formula  space group  case  measured  theory  volume [Å³/atom]
rhombohedral Mg2Pb3S5  R-3m, No. 166  -  -  LDA  21.7
rhombohedral magnesium cyanamide  R-3m, No. 166  biaxially strained by -0.5% in the (11-20) plane  -  PBEsol  10.8
monoclinic Nb2CSTe  Cm, No. 8  -  -  vdW-DF2  19.6
hexagonal Co3Ni  P-6m2, No. 187  -  -  MACE-MPA-0 (machine-learned potential)  10.9
RuNiAl2  Cmmm  -  -  PBEsol  12.5
tetragonal InY2AlN4  I-4, No. 82  -  -  MACE-MPA-0+D3(BJ) (machine-learned potential)  15.3
monoclinic Bi3SbTe6  Pm, No. 6  -  -  MACE-MPA-0+D3(BJ) (machine-learned potential)  33.4
monoclinic Li2YScI8  C2/m, No. 12  -  -  r2SCAN+D3(BJ)  35.8
cubic ZrMoZn4  F-43m, No. 216  -  -  rMS-RPBEl  15.0
Na5InO4  C2/m  -  -  PBEsol  15.5
monoclinic Nb2Mo4IrAl  Pm, No. 6  -  -  r2SCAN  15.9
Cs2Pb2O3  I213  -  -  HSE06  27.6
triclinic ordered Zr0.5Ti0.5Se2  P-1, No. 2  -  Zr0.5Ti0.5Se2 (P2/m): volume 23.13 Å³/atom (diffraction)  PBEsol  21.2
K2SrZn2S4  C2/m  -  -  PBEsol  24.8
tetragonal CaAg3Ga  I4mm, No. 107  -  -  PBEsol  20.3
tetragonal ordered Sr0.25Ba0.75S  P4/mmm, No. 123  -  -  mBEEF  32.2
pyrite-type silica  -  -  SiO2 (P3221): volume 12.55 Å³/atom (diffraction)  PET-OMAD-S (machine-learned potential)  7.4
orthorhombic ordered Sc0.5Al0.5N  Pmn2_1, No. 31  -  -  r2SCAN  12.3
rhombohedral BeZnSeTe  R3m, No. 160  -  -  HSE06  22.7
alpha-arsenic telluride  -  biaxially strained by +2% in the (001) plane  unstrained As2Te3 (C2/m): volume 28.47 Å³/atom (diffraction)  SCAN+rVV10  29.2
RbTlO2  R-3m  -  -  PBEsol  16.7
Ir  R-3m  -  Ir (Fm-3m): volume 14.15 Å³/atom (diffraction)  MS0  13.8
rhombohedral SrPdNiZn  R3m, No. 160  -  -  BEEF-vdW  21.9
Si5Ge3  Cm  -  -  Tersoff (force field)  21.0